We ran vdW-DF-cx on AlSeF in C2/m and found that its calculated smallest direct gap is 3.060 eV.
We ran GW (G0W0@r2SCAN) on CO2 in P42/mnm (at 4 GPa) and found that its calculated smallest direct gap is 11.35 eV.
We ran HISS on La2TaN3O in Immm and found that its calculated smallest direct gap is 1.798 eV and its hole mass (harmonic mean over directions) is 0.398 m_e.
When monoclinic Al2As6GaIn3 in Cm (+2.4% biaxial strain in the (001) plane, other dimensions held) is calculated with PBEsol (remark: doubtful: the gap is so narrow that the bands may be crossed or inverted), the calculated smallest direct gap is 0.110 eV.
When PbZnTe2 in R3m (+1% biaxial strain in the (0001) plane) is calculated with rVV10, the calculated smallest direct gap is 0.802 eV.
When C6H8N3O5Re in P-1 is calculated with DD-RSH-CAM, the calculated smallest direct gap is 6.074 eV.
We ran DD-RSH-CAM on orthorhombic Br2CSe4 in Pna2_1 (at 0.5 GPa) and found that its calculated smallest direct gap is 2.551 eV.
We ran r2SCAN0 on trigonal Pt2Se10Sn2Ti in P3m1 (+2.4% uniaxial strain along [1-100]) (remark: doubtful) and found that its calculated smallest direct gap is 0.854 eV.
When orthorhombic K2S2Zn in Ibam is calculated with HSE06, the calculated smallest direct gap is 3.830 eV. When it is measured, the band gap is 3.9 eV (powder, diffuse reflectance).
When trigonal PtS6SnTi in P3m1 (+0.8% biaxial strain in the (0001) plane) is calculated with HSE06, the calculated smallest direct gap is 1.119 eV.
We ran HSE06 on Rb2SrZn2S4 in C2/m (on the lattice of Cs2SrZn2S4) and found that its calculated smallest direct gap is 3.257 eV.
We ran GLLB-SC on alpha-CF4 in C2/c (at 4 GPa) and found that its calculated smallest direct gap is 16.18 eV.
When tetragonal AsBiO4 in I4_1/amd (on the lattice of BiTaO4) is calculated with mBJ, the calculated smallest direct gap is 4.253 eV.
When rhombohedral B2Ga2N5Sc in R3m (on the lattice of Ga2AlB2N5) is calculated with PBEsol, the calculated smallest direct gap is 2.779 eV.
When Sb2AsS2 in C2/m (+3% biaxial strain in the (100) plane) is calculated with rVV10, the calculated smallest direct gap is 0.310 eV.
We ran r2SCAN0 on trigonal F6Li2Pb in P-31m and found that its calculated smallest direct gap is 6.465 eV.
We ran r2SCAN+SOC on tetragonal FeGa3 in P4_2/mnm and found that its calculated smallest direct gap is 0.888 eV.
When triclinic C9H8ClNO3 in P-1 (at 6 GPa) is calculated with HSE06+D3, the calculated smallest direct gap is 3.990 eV.
We ran HSE06 on orthorhombic Al3InP2Sb2 in Cmm2 and found that its calculated smallest direct gap is 1.100 eV.
We ran HSE06+D3(BJ) on orthorhombic C4H6N2Te2Ge in Pmmn (at 3 GPa) and found that its calculated smallest direct gap is 2.862 eV.
When Ag6TeO6 in R-3 is calculated with r2SCAN0, the calculated smallest direct gap is 2.749 eV.
When tetragonal GaTe2Tl in I4/mcm is calculated with HSEsol, the calculated smallest direct gap is 0.650 eV.
When rhombohedral Mg3SeSnTe3 in R3m is calculated with r2SCAN0+SOC, the calculated smallest direct gap is 2.231 eV.
When YAgSe2 in C2/m is calculated with DD-RSH-CAM, the calculated smallest direct gap is 2.884 eV.
We ran HSE06 on chalcopyrite AlCuSe2 (+1.5% biaxial strain in the (100) plane) and found that its calculated smallest direct gap is 2.247 eV, its hole mass (harmonic mean over directions) is 0.491 m_e, its energy relative to the unstrained cell is 2.348 meV/atom and its mean in-plane stress, positive in tension is 1.216 GPa. In experiments on unstrained AlCuSe2 (I-42d), the band gap is 2.67 eV (295 K).
We ran r2SCANh on MgBeCd4S6 in Cm and found that its calculated smallest direct gap is 2.940 eV.
When monoclinic SSeTe2Zn4 in Cm (+0.8% uniaxial strain along [001]) is calculated with DSH, the calculated smallest direct gap is 2.092 eV.
We ran r2SCAN+rVV10 on rhombohedral AsN9 in R-3 (on the lattice of SbN9) and found that its calculated smallest direct gap is 3.715 eV.
When rhombohedral BaCaO6Sn2 in R32 is calculated with HSE06, the calculated smallest direct gap is 3.438 eV.
We ran MS-B86bl on CsCl-type SrSe in Pm-3m and found that its calculated smallest direct gap is 1.843 eV. As measured, SrSe (NaCl type, Fm-3m) has a smallest direct gap of 4.47 eV (single crystal, 2 K, direct gap at X point).
When monoclinic BeMgS6Zn4 in Cm (+2% uniaxial strain along [100]) is calculated with r2SCAN, the calculated smallest direct gap is 3.218 eV.
We ran HSE06@PBE on monoclinic SSe2TeZn4 in Cm (+2.4% uniaxial strain along [010]) and found that its calculated smallest direct gap is 1.865 eV.